rhombohedral Ti2GeN (R-3m), V_Ge[0] center, relative to the pure elements, supercell of 28 atoms by HSE06 hybrid DFT (remark: doubtful: it includes the strain energy of another functional's geometry) → formation energy 1.33 eV
monoclinic Al4GaAs2Sb3 (Cm) by OFR2 → me* 0.38 m0
In2ZnPd8, film with its surfaces parallel to the (110) planes, film thickness ~12 Å, plane indexed on the ordered lattice, Hg replacing the outermost In atoms by HSE06 hybrid DFT → calculated band gap 0.00 eV
orthorhombic MoP2 (Cmc21), As_Mo center, 25% As doping by N12 → DOS within ~0.4 eV of EF 0.287 states/eV per atom
tetragonal PdRhLaP2(100) (P4/nmm), 8.4 Å thick by HSE06 hybrid DFT → WF 4.10 eV
Ti2MnIr2NiAl2 (P-4m2), Au substituting for Ir (site 1 of 2), 1 in 8 by GGA-PBEsol → DOS within ~0.4 eV of EF 0.442 states/eV per atom
orthorhombic NbVO4 (Pmma), H_i[0] center, 24 atoms/cell by HSE06 hybrid DFT (remark: doubtful: the result may owe much to the strain of another method's geometry) → DOS within ~0.4 eV of EF 0.117 states/eV per atom, spin polarisation in the vicinity of the Fermi level 44.82 %, net spin magnetic moment per cell 6.447 μB, max. atomic spin moment ms 1.339 μB
trigonal Ac2SiBr2 (P-3m1) by r2SCAN+D3(BJ)-ATM → me* 0.37 m0
tetragonal Al2CuAsSe2(100) (I-4m2), 3.9 Å thick by vdW-DF2 → E_vac − E_VBM 4.98 eV
Al3PtCo2, film with its surfaces parallel to the (110) planes, film thickness ~8 Å, plane indexed on the ordered lattice by PBEsol+DMFT → maximum dynamically screened moment of a d shell in the paramagnetic state 0.528 μB, highest instantaneous on-site magnetic moment of the d electrons 1.423 μB, quasiparticle mass renormalization 1.673
trigonal Ni2Co7 (P-31m) by GGA-PBEsol → aggregate shear-wave velocity VS 3.535 km s⁻¹, ΘD (elastic) 537.8 K
tetragonal Zn2SnCdTe4 (I-4) by GGA-PBEsol (remark: without LO-TO splitting) → highest phonon wavenumber at q = 0 (without LO–TO splitting) 178 cm^-1
tetragonal AlAgZr2 (P4/mmm), Zr_Ag[0] center, 32 atoms/cell by r2SCAN meta-GGA → DOS within ~0.4 eV of EF 0.754 states/eV per atom
monoclinic OsHCl6 (C2/m) by r2SCAN+D3(BJ) (remark: doubtful) → me* 1.52 m0
vacancy-ordered double perovskite Cs2TeBr6(111), 18.8 Å thick by GGA-PBEsol → E_vac − E_VBM 5.94 eV
trigonal TaHfCN(11-20) (P3m1), 7.7 Å thick by GGA-PBEsol → DOS within ~0.2 eV of EF 0.543 states/eV per atom
Mg2Ga (P63/mmc), (10-11) surface, 10.6 Å film by PBEsol+D3(BJ) (remark: doubtful: it includes the strain energy of another functional's geometry) → surface energy σ 1.00 J m⁻²
trigonal Sn6PtSr2(0001) (P-3m1), 18.0 Å thick by BEEF-vdW (remark: doubtful: the cells may differ in a second way, such as a distortion that only some of them made, so their differences needn't come from the stated change) → DOS within ~0.2 eV of EF 0.600 states/eV per atom
filled skutterudite Ru4LaAs12 (Im-3), Sn_As center, on 1 of 24 sublattice sites by rev-vdW-DF2 → DOS within ~0.4 eV of EF 0.426 states/eV per atom
hexagonal SnCo3Nb2(10-10) (P63/mmc), 8.6 Å thick by r2SCAN+rVV10 → DOS within ~0.2 eV of EF 1.139 states/eV per atom
monoclinic CaSrBa2S4 (P2/m) by GGA-PBEsol → mean electronic dielectric constant ε∞ 5.088, mean long-wavelength refractive index 2.256
LiNb3O8 (Cm), Na substituting for Li, 1 in 4 by DD-RSH-CAM → calculated maximum gap around the Fermi energy 5.023 eV, calculated energy separation between the highest filled and lowest empty states 5.023 eV [experiment: undoped LiNb3O8 (P21/c): band gap = 3.71 eV (powder, diffuse reflectance)]
cubic CoLiNa2H6 (Fm-3m) by GGA-PBEsol → K0 44 GPa
tetragonal ZnRh3Cr2 (P4/mmm) by HSE06 hybrid DFT (remark: doubtful: it includes the strain energy of another functional's geometry) → ΔHf -0.24 eV per atom
monoclinic NbRhO4(001) (P2/c), 5.1 Å thick by vdW-DF-cx → CBM depth below vacuum 5.33 eV
Ag2HgGeS3Te (Cm) by GGA-PBEsol → cell volume per atom 24.2 A^3/atom
tetragonal Cr2LaP2 (I4/mmm), Co_Cr center, on 1 of 10 sublattice sites by GGA-PBEsol → unit cell dimension a 3.772 Å, unit-cell parameter c 11.44 Å, ⟨d⟩ from the doped site to its 4 NNs 2.227 Å, per-atom volume change ΔV/V0 -0.473 %
ZnAu2Hf, film with its surfaces parallel to the (110) planes, thickness ≈ 9 Å by HSE06 hybrid DFT → WF 4.56 eV
Ta2N (P-31m), Ru substituting for Ta, 1 in 18 by GGA-PBEsol → DOS within ~0.4 eV of EF 0.426 states/eV per atom
monoclinic Al4Cu2Ti3(010) (C2/m), 6.4 Å thick by GGA-PBEsol → WF 4.54 eV
cubic AlAgPdHf(110) (F-43m), 13.6 Å thick by r2SCAN meta-GGA → WF 4.26 eV
monoclinic Pt3Mo7W2 (Pm), Zr_W center (site 2 of 2), on 1 of 4 sublattice sites by MGGAC → DOS within ~0.4 eV of EF 0.838 states/eV per atom